Computed values

DFT-r2SCAN run on Co3NiGe4 [Pm] finished: net spin moment = 0.12 μB per atom
an optimally tuned hybrid with spin-orbit coupling run on Hf3N4 (hafnium(IV) nitride) [Pnma] finished: calculated bandgap energy = 1.89 eV; vs expt.: Hf3N4 (cubic Th3P4 type, I-43d): band gap = 1.8 eV (nearly direct; spectroscopy combined with theory, soft X-ray spectroscopy)
r²SCANh run on Ba23CuW7ReO48 [F-43m] finished: calculated band-gap energy (incl. SOC) = 1.17 eV, mass density = 6.67 g/cm3, energy relative to competing phases = 104 meV atom⁻¹
RPBE run on HfCoP(210) [Pnma] finished: RPBE molecular adsorption energy of N2 = -0.35 eV
DFT-r2SCAN run on Bi2O3 (bismuth oxide) [Pbcn] finished: volume per atom = 17.6 Å3/atom; vs expt.: Bi2O3 (P-421c): volume = 16.91 Å³/atom (diffraction)
DFT-r2SCAN run on Pd2TaGa(211) [Fm-3m] finished: surface energy σ = 1.81 J/m^2
DFT-r2SCAN run on ErMgAu [P-62m] finished: volume per atom = 22.0 Å3/atom
DFT-r2SCAN run on MoMn7Sb4 [P4mm] finished: shear modulus = 32 GPa, modulus of elasticity = 82 GPa
DFT-r2SCAN run on Hf11Sn2N10 [P-3m1] finished: heat of formation = -1.67 eV atom⁻¹
r²SCAN+rVV10 run on Ga2AlSe2S2 [R-3m] finished: net spin moment = 0.00 μB per atom
DFT-r2SCAN run on K2BiNbO6 [P23] finished: shear modulus = 32 GPa, modulus of elasticity = 84 GPa
r²SCAN+rVV10 run on MgSb2Te4 [Fd-3m] finished: volume per atom = 34.6 Å3/atom
DFT-r2SCAN run on Cu2Te3 [Pmma], (101) surface finished: surface energy σ = 0.20 J/m^2
DFT-r2SCAN run on SrNi2B2C(213) [I4/mmm], no spin finished: surface energy σ = 1.41 J/m^2
DFT-HSE06 run on olivine-type CaYGaO4 [Pnma] finished: volume per atom = 14.1 Å3/atom
r²SCAN+rVV10 run on SnGe17As2 [R3m] finished: elongation of the equilibrium crystal shape = 1, surface area fraction of the dominant form on the equilibrium crystal shape = 77 %
r²SCAN+rVV10 run on Na3Ti8B18 [P-6m2] finished: heat of formation = -0.90 eV atom⁻¹
DFT-r2SCAN run on Zn3P2S8 [P-4n2] finished: calculated bandgap energy = 2.72 eV; vs expt.: band gap = 3.12 eV (optical)
DFT-r2SCAN run on La10Os7Ir3Si10 [P-4m2] finished: heat of formation = -0.81 eV atom⁻¹
DFT-HSE06 run on Ca3Pr4C2Br10 [P-1] (remark: 4f levels left out) finished: calculated bandgap energy = 2.43 eV
DFT-r2SCAN run on Dy2NiGe6 [Cmce] finished: bulk modulus B = 99 GPa
DFT-r2SCAN run on Ti5Ge4 [Pnma] finished: elongation of the equilibrium crystal shape = 1.01, particle flatness (Wulff model) = 1.04, surface area fraction of the dominant form on the equilibrium crystal shape = 17 %, area-averaged γ of the equilibrium crystal shape (ECS) = 1.79 J/m^2, formation energy of a 5 nm nanoparticle = -0.515 eV atom⁻¹, sphericity Ψ of the equilibrium particle shape = 0.97
DFT-r2SCAN run on Ti2Ru4SnSi(113) [P4/mmm] finished: surface energy σ = 2.52 J/m^2
the study of a defect (r²SCAN+rVV10, against HSE06's band edges) run on BaMgSbF [P4/nmm], interstitial H finished: defect formation energy E_f (E_F at midgap, most favorable chemical potentials) = 1.57 eV
DFT-r2SCAN run on HfTi2Nb2Sn2B8 [P-6m2] finished: heat of formation = -0.79 eV atom⁻¹
DFT-r2SCAN run on Li2HgAl2S5 [Cm] finished: mass density = 3.39 g/cm3, energy relative to competing phases = 38 meV atom⁻¹, cohesive energy = 3.75 eV atom⁻¹
DFT-r2SCAN run on Cu2MgZrO4 [Pbcm] finished: net spin moment = 0.00 μB per atom
HSE06, as a correction to r²SCAN run on Cs3LuH6(1-10) [P-1] (remark: the crystal distorts in a learned potential) finished: IP (HSE06) = 5.21 eV, HSE06 electron affinity = 1.51 eV
DFT-r2SCAN run on CsPd3GeSi [P-6m2] finished: volume per atom = 20.5 Å3/atom
r²SCAN+U+rVV10 run on Y3CuO6 [P-1] finished: net spin moment = 0.00 μB per atom
DFT-r2SCAN run on Ba3Pt2TiO9 [P63/mmc], (10-11) surface, on: cation (remark: with the H2O and NH3 split) finished: adsorption energy difference (H2O minus NH3) at a metal or metalloid cation site = -0.12 eV
DFT-r2SCAN run on In2GaAs3 [Imm2] finished: net spin moment = 0.00 μB per atom